DFT results

According to DFT-PBE, As1 In2 P1 in P-4m2 ([001], [100] shear strain component = +6.75%) (remark: without LO-TO splitting) has a highest phonon wavenumber at q = 0 (without LO–TO splitting) of 293 1/cm. According to DFT (LDA), Au3AgIn in P3m1 (remark: without LO-TO splitting) has a highest phonon wavenumber at q = 0 (without LO–TO splitting) of 184 1/cm. According to MACE-MPA-0 (machine-learned potential), InGaAsSb in R3m (remark: without LO-TO splitting) has a highest phonon wavenumber at q = 0 (without LO–TO splitting) of 225 1/cm. According to MACE-MPA-0 (machine-learned potential), Ag2 Nb1 O6 Ta1 in R3 (remark: without LO-TO splitting) has a highest phonon wavenumber at q = 0 (without LO–TO splitting) of 868 1/cm. At the MACE-MPA-0 (machine-learned potential) level, Al3 Cu1 In2 O8 in Cm (remark: without LO-TO splitting) shows a highest phonon wavenumber at q = 0 (without LO–TO splitting) of 710 1/cm. At the DFT-PBEsol level, Al3 Ga1 P4 in Cm (under uniaxial strain of +2.4% in the [010] direction) (remark: without LO-TO splitting) shows a highest phonon wavenumber at q = 0 (without LO–TO splitting) of 428 1/cm. At the DFT-PBEsol level, Heusler AuCuZn2 in Fm-3m (remark: without LO-TO splitting) shows a highest phonon wavenumber at q = 0 (without LO–TO splitting) of 172 1/cm. According to DFT-PBEsol, lanthanum lutetium oxide in P-3m1 (remark: without LO-TO splitting) has a highest phonon wavenumber at q = 0 (without LO–TO splitting) of 538 1/cm. At the PET-OMAD-S (machine-learned potential) level, PdCuAl2 in P-3m1 (remark: without LO-TO splitting) shows a highest phonon wavenumber at q = 0 (without LO–TO splitting) of 273 1/cm. At the MACE-MPA-0 (machine-learned potential) level, InGa3Sb4 in P3m1 (remark: without LO-TO splitting) shows a highest phonon wavenumber at q = 0 (without LO–TO splitting) of 199 1/cm. According to DFT (LDA), trigonal Se in P3121 (+3% biaxial strain in the (0001) plane) (remark: doubtful: it relaxed to a cell whose proportions differ from the given one's by over 8%; without LO-TO splitting) has a highest phonon wavenumber at q = 0 (without LO–TO splitting) of 204 1/cm. Measurements on unstrained Se (chain-structured selenium, P3121) find a highest zone-centre phonon of 236 cm⁻¹ (powder, Raman spectroscopy). At the DFT-PBEsol level, cubic gallium arsenide ([110], [001] shear strain component = +2.25%) (remark: without LO-TO splitting) shows a highest phonon wavenumber at q = 0 (without LO–TO splitting) of 270 1/cm. In the lab, unstrained GaAs (F-43m) shows a highest zone-centre phonon of 268.2 cm⁻¹ (far-infrared ellipsometry).